Computed values

Task: estimate the r²SCAN+D3(BJ) result for zinc-blende CdS (F$\bar{4}$3m).
Answer: volume 24.9 Å3/atom
Measurements on it find a volume of 24.81 Å³/atom (diffraction).

Q: What does PBEsol give for a neutral Pb self-interstitial in PbFe$_2$TiO$_6$ (R3) (40-atom host supercell)?
A: The total magnetization of the cell is 4 Bohr magnetons and the largest local magnetic moment (spin contribution) is 3.579 Bohr magnetons.

Task: estimate the rev-vdW-DF2 result for a freestanding sheet of In$_5$GaSe$_4$S$_2$ (Cm) (1L nanosheet).
Answer: calculated band gap 1.44 eV

Task: estimate the PBE result for Bi substituting for Hf (4-fold site) in ordered HfSn$_{0.5}$Si$_{0.5}$O$_4$ (I$\bar{4}$m2) (1 in every 4 substituted) (remark: doubtful).
Answer: total magnetization of the cell 0.000 Bohr magnetons and largest local magnetic moment (spin contribution) 0.000 Bohr magnetons

Q: What does HSE06@PBE give for the (010) surface of Ge2N2O (Cmc21) (5.8 Å film)?
A: The electron affinity χ is 4.56 eV.

Q: What does PBE give for a freestanding sheet of SnPbSSe (remark: doubtful: it includes the strain energy of another functional's geometry)?
A: The mixing energy relative to isostructural Sn$_2$SSe and Pb$_2$SSe sheets is -1.947 meV/atom.

Q: What does HSE06@PBE give for a (11$\bar{2}$0)-oriented surface of α-LiGaO$_2$ (R$\bar{3}$m) (thickness t = 4.3 Å)?
A: The ionization potential is 6.76 eV.

Task: estimate the PBE result for the (10-10) surface of 1T-LiTiS2 (P-3m1) (11.7 Å film).
Answer: work function φ 4.56 eV

Task: estimate the r2SCAN result for ordered In$_{0.75}$Ga$_{0.25}$Te (P$\bar{1}$).
Answer: DOS within ~0.2 eV of E$_F$ 0.415 states/eV per atom

Task: estimate the LDA result for a freestanding sheet of ZrSnS$_4$ (P2/m) (1L nanosheet).
Answer: ionization potential 6.65 eV

Task: estimate the RPBE result for a (001)-oriented surface of SnF$_2$ (P4$_1$2$_1$2) (thickness t = 10.7 Å) (remark: doubtful: it includes the strain energy of another functional's geometry).
Answer: E$_{surf}$ 0.09 J/m2

Q: What does PBE give for a neutral vacant O site in MnO (R$\bar{3}$m) (28-atom host supercell)?
A: The average outward relaxation of the first-neighbor shell around the defect is -0.100 Å and the maximum displacement of a host atom from its unrelaxed position is 0.102 Å.